Simulation summary

When PbHfO3 in R3m (-2.25% biaxial strain in the (0001) plane) is calculated with LDA (VWN), the calculated band gap is 3.0 eV. Experimentally, unstrained PbHfO3 (perovskite, Pbam) has a band gap of 3.4 eV (optical measurement).
We ran r²SCAN+SOC on La2Ge2Se in R-3m and found that its formation energy is -1.4 eV/atom.
We ran r²SCAN on tetragonal CsLiI2 in P4/nmm, no. 129 and found that its lowest optical phonon at the zone centre (negative if imaginary) is 21.99 cm⁻¹.
When monoclinic Sr2ZnCd3Al2Si2 in C2, no. 5 is calculated with PET-OMat-S (machine-learned potential), the bulk modulus is 49 GPa.
We ran HSE on YAu3Ge in P4mm and found that its bulk modulus is 111 GPa.
When monoclinic MoSSe in Cm, no. 8 (+2.25% isotropic strain within the (100) plane) is calculated with r²SCAN+D3(BJ), the volume is 20 Å³/atom.
We ran r²SCAN on MnP-type platinum monogermanide and found that its formation energy is -0.5 eV/atom. As measured, it has a formation enthalpy of -91 kJ/mol, or -0.47 eV per atom (by direct synthesis calorimetry).
We ran HISS+SOC on triclinic AgAlCl3Br in P1, no. 1 (at the lattice parameters of AgGaCl3Br) and found that its calculated smallest direct gap is 5.753 eV.
When orthorhombic AlBP2 in Pmn2_1, no. 31 (under uniaxial strain of +0.8% in the [001] direction) is calculated with r²SCAN, the lattice constant a is 3.469 Å, the lattice constant b is 6.305 Å, the lattice constant c is 5.779 Å, the density is 2.620 g/cm³, the mean distance to the nearest neighbour is 2.079 Å and the shortest distance from P to its first shell of neighbours is 1.974 Å.
When rhombohedral CdAl4P4Se in R3m, no. 160 is calculated with optB86b-vdW, the electron effective mass is 0.36 m_e.
We ran r²SCAN on tetragonal zinc silicon diphosphide in P-4m2, no. 115 and found that its highest zone-centre vibration of the computed cell is 512.1 cm⁻¹.
We ran r²SCAN+D3(BJ) on orthorhombic calcium metaborate in Cccm, no. 66 (remark: without LO-TO splitting) and found that its highest zone-center phonon is 1254 cm-1.
We ran DFT-LDA on O3-sodium cobalt oxide (+2% isotropic strain within the (0001) plane) and found that its energy relative to the unstrained cell is 8.769 meV/atom and its mean in-plane stress, positive in tension is 7.711 GPa.
When tetragonal KCsLi2S2 in P4mm, no. 99 is calculated with r²SCAN, the density is 2.829 g/cm³, the mean distance to the nearest neighbour is 2.779 Å, the lattice constant a is 4.360 Å, the lattice constant c is 7.721 Å and the mean distance from the Cs site to its 14 nearest neighbours is 3.707 Å.
We ran PET-MAD-S 1.6 (machine-learned potential) on monoclinic Ag2ScPd2 in C2/m, no. 12 and found that its bulk modulus is 114 GPa.
We ran HSE on trigonal MoSiGe in P3_212, no. 153 (at a pressure of 3 GPa) and found that its calculated smallest direct gap is 0.983 eV.